DFT results

rVV10 run on In₃Te₄ in R-3m, +1.6% axial strain along [1-100] at fixed cross-section finished: electronic DOS in a window of about ±0.2 eV centered on the Fermi energy = 0.271 states/eV per atom, E_strained − E_unstrained = 1.663 meV atom⁻¹, uniaxial stress σ (positive in tension) = 0.998 GPa
GFN1-xTB (tight binding) run on Ag₇Cu in Fm-3m finished: Voigt–Reuss–Hill shear modulus = 22.91 GPa, aggregate Young's modulus Y (VRH) = 64.23 GPa, second-order elastic constant C11 = 128.4 GPa, second-order elastic constant C12 = 99.03 GPa, second-order elastic constant C44 = 30.85 GPa, ν_VRH = 0.402
r2SCAN+D3(BJ) run on TiSe2 in R-3m finished: ΔH_f = -1.30 eV per atom
GGA-PBEsol run on Sc₃CoAg₂ in P4/mmm, biaxial ε_∥ = +1.5%, (001) plane finished: mean in-plane stress σ_∥ (positive = tensile) = 1.547 GPa
GGA-PBEsol run on Ba₃Ni₂O₆ in I4/mmm, biaxial ε_∥ = -1.6%, (100) plane (remark: doubtful) finished: E_strained − E_unstrained = 3.583 meV atom⁻¹, mean in-plane stress σ_∥ (positive = tensile) = -2.121 GPa
GGA-PBEsol run on PbSn₄S₅ in R-3m, uniaxial strain ε = +2.4% along [0001] finished: avg. transverse strain ε_T = -0.837 %
r2SCAN+D3(BJ) run on C27H22N2O in P-1, at 3 GPa (remark: doubtful: the cell isn't fully relaxed) finished: electron effective mass m* = 1.86 m0
r²SCAN run on Ti3VO8 in C222, -1.5% biaxial strain in the (100) plane finished: mean in-plane stress σ_∥ (positive = tensile) = -3.531 GPa
rMS-RPBEl run on NaAgBaMnV₂O₈ in P3m1 (remark: doubtful) finished: harmonic average of the effective mass of holes over crystal directions = 5.297 m0
TM run on GdFeO3-type monostrontium ruthenate finished: electronic DOS in a window of about ±0.4 eV centered on the Fermi energy = 0.860 states/eV per atom
r²SCAN run on Cs₂Ca₂H₂Cl₃F in C2/m finished: mean atomic volume = 25.7 Å³ per atom
PET-OMat-S (machine-learned potential) run on HfMo3N2 in P4mm (remark: without LO-TO splitting) finished: ω_max(Γ) = 628 cm^-1
PET-OMat-S (machine-learned potential) run on Ni3GeS4 in Fmm2 finished: mean atomic volume = 17.1 Å³ per atom
HSE run on LaCo12B6 in R-3m (remark: doubtful) finished: ΔH_f = -0.22 eV per atom
GGA-PBEsol run on Pb₂CdSnS₄ in I4/mmm finished: electronic DOS in a window of about ±0.4 eV centered on the Fermi energy = 0.077 states/eV per atom, relative energy vs. P4mm ordering = 0.131 meV atom⁻¹
GGA-PBEsol run on ScCu₇O₁₂ in Im-3, biaxial ε_∥ = -1.5%, (110) plane finished: mean atomic volume = 9.2 Å³ per atom
SCAN run on LaSc₃Se₆ in Imm2 finished: harmonic average of the effective mass of holes over crystal directions = 0.524 m0
HSE12 run on Fe₇Re₆ in R-3m finished: calculated energy gap = 0.00 eV
r²SCAN run on Ti₅Pt₄NiGe₅ in R3m finished: mean atomic volume = 17.0 Å³ per atom
HSE run on Pb₃MgSe₄ in R-3m, uniaxial strain ε = +1.5% along [1-100] finished: calculated direct band gap = 0.927 eV
HSE run on MgTiN₂ in I-42d (remark: doubtful: it includes the strain energy of another functional's geometry) finished: ΔH_f = -1.38 eV per atom
MS-B86bl run on GaSb3S3Te3 in Pm finished: reflectance (589 nm) = 55.43 %, real part of the complex refractive index at 589 nm = 4.538, extinction coefficient k at 589 nm = 3.172, real part of the complex refractive index at 193 nm = 1.223, extinction coefficient k at 193 nm = 1.741
sX-LDA run on Fe₄TiSi₃ in P4/mmm, biaxial ε_∥ = +2%, (001) plane finished: calculated direct band gap = 0.241 eV
r²SCAN run on CaNiN (calcium nickel nitride) in P4/mmm, uniaxial strain ε = -1.6% along [001] finished: mean atomic volume = 14.7 Å³ per atom [measured: unstrained CaNiN (P42/mmc): volume = 14.98 Å³/atom (diffraction)]